{"formula": "cubic BaNbO3", "xc": "DFT-PBEsol", "volume per atom [A^3/atom]": 13.5, "measured": "volume 13.18 Å³/atom (diffraction)"}
{"formula": "B2 TiRu", "sg": "Pm-3m", "case": "+1% uniaxial strain along [001]", "xc": "DFT-PBE", "density of states N(E) averaged over approximately EF ± 0.2 eV [states/eV per atom]": 0.274, "mean carrier speed at the Fermi energy [10⁵ m/s]": 6.285, "strain energy [meV atom⁻¹]": 1.284, "uniaxial stress (tension positive) [GPa]": 3.281}
{"formula": "CaCu5-type LaNi5", "sg": "No. 191", "xc": "DFT-PBEsol", "density of states N(E) averaged over approximately EF ± 0.2 eV [states/eV per atom]": 1.211, "spin polarization around the Fermi energy [%]": -12.70, "maximum local spin moment [μB]": 0.200}
{"formula": "cubic perovskite BaTiO3", "xc": "DFT-PBEsol", "volume per atom [A^3/atom]": 12.5, "measured": "volume 12.89 Å³/atom (diffraction)"}
{"formula": "magnesium cadmium sulfide MgCd2S3", "sg": "No. 186", "case": "at 6 GPa", "xc": "SevenNet-l3i5 (machine-learned potential)", "volume per atom [A^3/atom]": 23.0}
{"formula": "lithium silver fluoride LiAgF2", "sg": "No. 123", "xc": "SevenNet-0 (machine-learned potential)", "elastic constant C44 [GPa]": 14.38, "Hill-averaged Poisson ratio": 0.411, "polycrystalline longitudinal sound velocity [km/s]": 3.818, "polycrystalline shear wave velocity [km/s]": 1.484, "elastic-constant Debye temperature TD [K]": 209.2}
{"formula": "Cl1 Cs1 I2 Pb1", "sg": "No. 47", "xc": "DFT-PBEsol", "calculated electronic band gap [eV]": 2.27}
{"formula": "gold antimonide AuSb3", "sg": "No. 123", "case": "on the lattice of AuBi3", "xc": "optB88-vdW", "remark": "doubtful", "density of states N(E) averaged over approximately EF ± 0.2 eV [states/eV per atom]": 0.525, "mean carrier speed at the Fermi energy [10⁵ m/s]": 9.629}
{"formula": "Al5 As5 In2 Sb2", "sg": "No. 160", "case": "-1% biaxial strain in the (0001) plane", "xc": "DFT-PBE", "relative change in the (0001) interplanar spacing [%]": 0.520}
{"formula": "Ti2ZnSn intermetallic", "sg": "No. 47", "case": "at 3 GPa", "xc": "PET-OMat-S (machine-learned potential)", "lowest q = 0 optical phonon frequency ν_opt (minus sign if imaginary) [cm^-1]": 111.7}
{"formula": "C11b WSi2", "case": "-2.4% biaxial strain in the (001) plane", "xc": "MACE-MPA-0 (machine-learned potential)", "volume per atom [A^3/atom]": 13.0, "measured": "unstrained WSi2 (I4/mmm): volume 13.48 Å³/atom (diffraction)"}
{"formula": "As1 Ga4 P1 Sb2", "sg": "No. 1", "case": "P1 order with 54% unlike pairs", "xc": "DFT (LDA)", "formation energy from the elements [eV/atom]": -0.23}
{"formula": "FeCoNi2", "sg": "Pmma", "xc": "MACE-MPA-0 (machine-learned potential)", "Hill shear modulus [GPa]": 92.85, "Young's modulus (Voigt–Reuss–Hill average) [GPa]": 239.7, "Hill-averaged Poisson ratio": 0.291, "polycrystalline longitudinal sound velocity [km/s]": 6.051, "polycrystalline shear wave velocity [km/s]": 3.287, "elastic-constant Debye temperature TD [K]": 487.8}
{"formula": "spinel MgAl2S4", "xc": "DFT (LDA)", "remark": "without LO-TO splitting", "maximum zone-center phonon frequency (no LO-TO splitting) [cm^-1]": 435}
{"formula": "S1 Se1 W1", "case": "sheet, +1% uniaxial strain along a shortest lattice vector", "xc": "WC", "E_vac − E_VBM [eV]": 5.43}
{"formula": "Ca3PCl3", "sg": "Pm-3m", "case": "+1.2% shear strain between [110] and [001]", "xc": "HSE06@PBE", "calculated minimum direct band gap [eV]": 2.830}